We ran r2SCAN meta-GGA on Ta3VN4O4 [Cm] ([010] axis strained uniaxially by -3%) and found that its volume is 12.8 A^3/atom.
We ran AM05 on Mn2Co2N [P4/mmm] ((110) in-plane biaxial strain of -2%) and found that its DOS within ~0.2 eV of E_F is 1.317 states/eV per atom, its spin polarization ratio near the Fermi energy is 15.34 % and its largest atomic spin magnetic moment is 1.762 Bohr magnetons.
We ran DFT (PBEsol) on BaAl2ZrO6 [P2_1/m] and found that its calculated bandgap energy is 2.23 eV.
When SnSiC2 [P3m1] (-0.75% biaxial strain in the (0001) plane) is calculated with MACE-MPA-0 (machine-learned potential) (remark: without LO-TO splitting), the top zone-centre optical mode is 710 cm⁻¹.
When NiAs-type MoN [P63/mmc] is calculated with DFT-LDA (remark: doubtful: it includes the strain energy of another functional's geometry), the ΔH_f is -0.84 eV per atom. Measurements on MoN (phase not stated) find a formation enthalpy of -70 kJ/mol.
When hexagonal lutetium oxide ((0001) in-plane biaxial strain of -1.5%) is calculated with PBE+D3 (remark: without LO-TO splitting), the top zone-centre optical mode is 547 cm⁻¹. In experiments on unstrained Lu2O3 (Ia-3), the highest zone-centre phonon is 612 cm⁻¹ (Raman).
We ran PET-OMAD-S (machine-learned potential) on Hf2MoRu3Si3 [Amm2] and found that its Voigt–Reuss–Hill shear modulus is 103.8 GPa, its E_Hill is 268.1 GPa, its ν_H is 0.291, its longitudinal sound velocity v_l (polycrystalline) is 5.794 km/s, its aggregate shear-wave velocity V_S is 3.143 km/s and its Debye characteristic temperature from elastic data is 425.7 K.
We ran PBE+D3(BJ) on NaCl-type copper(I) iodide and found that its ΔH_f is -0.14 eV per atom. When CuI (marshite, F-43m) is measured, the formation enthalpy is -67.8 kJ/mol (298 K).
When FeCo2Ni4Au [Pmm2] ((100) in-plane biaxial strain of +2%) is calculated with r2SCAN meta-GGA, the net magnetic moment μ is 1.16 μB/atom.
When YInN2 [P4/mmm] is calculated with MACE-MPA-0 (machine-learned potential), the ΔH_f is -0.71 eV per atom.
When PdSn [Pm-3m] is calculated with DFT (PBEsol), the DOS within ~0.2 eV of E_F is 0.451 states/eV per atom, the mean Fermi speed is 8.311 10⁵ m/s and the total energy with respect to the Pnma structure is 171.9 meV atom⁻¹.
We ran DFT-LDA on CdZn5O6 [Cm] (+2.4% biaxial strain in the (100) plane) and found that its longest O bond length in the first coordination shell is 2.171 Å and its out-of-plane strain ε_⊥ for the (100) orientation is -2.292 %.